{"compound": "Sn2SiGeO8", "space_group": "P1, no. 1", "system": "ε_biax = +1.6% in the (010) plane", "method": "r²SCAN", "volume [Å³/atom]": 18.5}
{"compound": "SnInPd", "space_group": "Amm2, no. 38", "method": "GGA-PBE", "mean Fermi velocity [10⁵ m/s]": 8.421}
{"compound": "PbSb2Te4", "system": "two-dimensional crystal", "method": "rVV10", "ionization energy [eV]": 5.30}
{"compound": "HfZr2S6", "space_group": "P-3m1", "system": "-1.5% biaxial strain in the (0001) plane", "method": "LDA", "volume [Å³/atom]": 17.7}
{"compound": "wurtzite MgTe", "space_group": "P63mc", "system": "+1.5% biaxial strain in the (0001) plane", "method": "GGA-PBEsol", "theoretical band gap [eV]": 2.09, "experimental value": "unstrained MgTe (β, wurtzite, P63mc): band gap = 3.49 eV (direct)"}
{"compound": "stannite-type SnHgCu2Se4", "system": "+4.5% [001] uniaxial strain, lateral dimensions fixed", "method": "GGA-PBEsol", "remark": "doubtful", "uniaxial stress, positive in tension [GPa]": 3.219}
{"compound": "Sn2Mg5O7", "space_group": "C2/m, no. 12", "method": "GGA-PBE", "mean electron mass [m_e]": 0.40}
{"compound": "Si3Ge13", "space_group": "P3m1, no. 156", "method": "GGA-PBE", "energy of formation [eV/atom]": 0.02}
{"compound": "In2Ga3PAs4", "space_group": "R3m", "system": "at 2 GPa", "method": "GGA-PBEsol", "lattice constant a [Å]": 4.055, "lattice constant c [Å]": 49.78, "density [g/cm³]": 5.408, "mean distance to the nearest neighbour [Å]": 2.435, "shortest distance from Ga to its first shell of neighbours [Å]": 2.333, "longest distance from Ga to its first shell of neighbours [Å]": 2.465}
{"compound": "calcite-type ScBO3", "space_group": "R-3c, no. 167", "method": "vdW-DF-cx", "theoretical smallest direct gap [eV]": 4.141}
{"compound": "Ag2NiMn", "space_group": "P4/mmm, no. 123", "method": "r2SCAN+rVV10", "density of states within about 0.2 eV of the Fermi level [states/eV per atom]": 0.453, "mean Fermi velocity [10⁵ m/s]": 4.525, "spin polarisation near the Fermi level [%]": -36.34, "largest spin moment on one atom [μB]": 4.032}
{"compound": "Pt8GeSi7", "space_group": "Cm", "method": "optB88-vdW", "density of states within about 0.4 eV of the Fermi level [states/eV per atom]": 0.266}
{"compound": "CsCl-type LaHg", "space_group": "Pm-3m", "system": "+3% biaxial strain in the (001) plane, other dimensions held", "method": "r²SCAN", "remark": "without LO-TO splitting", "top optical phonon [cm-1]": 60}
{"compound": "6H-SiC", "space_group": "P6_3mc, no. 186", "system": "P63mc symmetry prior to optimization", "method": "AM05", "volume [Å³/atom]": 10.3, "experimental value": "volume = 10.36 Å³/atom (6-layer polytype, diffraction)"}
{"compound": "SnGeSeTe", "space_group": "R3m", "system": "+3% uniaxial strain along [0001]", "method": "GGA-PBE", "remark": "without LO-TO splitting", "top optical phonon [cm-1]": 170}
{"compound": "cubic perovskite LaScO3", "method": "GGA-PBE", "volume [Å³/atom]": 13.5, "experimental value": "LaScO3 (Pnma): volume = 13.31 Å³/atom (diffraction)"}
{"compound": "Nb2S5", "space_group": "Pmmn", "method": "r²SCAN", "volume [Å³/atom]": 29.2}
{"compound": "CuPt-ordered GaInAs2", "system": "ε_biax = -1.5% in the (0001) plane", "method": "PET-OMAD-S (machine-learned potential)", "energy relative to the unstrained cell [meV/atom]": 4.499, "mean in-plane stress, positive in tension [GPa]": -1.886}
{"compound": "GaAs", "space_group": "I4mm", "system": "at 1.5 GPa", "method": "optB88-vdW", "volume [Å³/atom]": 21.1, "experimental value": "GaAs (F-43m) at ambient pressure: volume = 22.59 Å³/atom (diffraction)"}
{"compound": "FeLiAs", "space_group": "P4/nmm, no. 129", "method": "GGA-PBE", "net moment [μB/atom]": 0.00}
{"compound": "NiCoFeMn", "space_group": "P2/m, no. 10", "method": "MEAM (force field)", "lowest optical phonon at the zone centre (negative if imaginary) [cm⁻¹]": 115.1}
{"compound": "LuNaS2", "space_group": "R-3m, no. 166", "system": "uniaxial [1-100] strain of +3%", "method": "GGA-PBE", "energy relative to the unstrained cell [meV/atom]": 6.270, "uniaxial stress, positive in tension [GPa]": 2.962}
{"compound": "corundum V2O3", "space_group": "R-3c", "system": "at 2 GPa", "method": "GGA-PBEsol", "volume [Å³/atom]": 9.3, "experimental value": "V2O3 (R-3c) at ambient pressure: volume = 9.86 Å³/atom (diffraction)"}
{"compound": "SrLi4Se2I2", "space_group": "P4/mmm, no. 123", "system": "uniaxial [110] strain of +2%", "method": "PET-OMAD-S (machine-learned potential)", "volume [Å³/atom]": 27.6}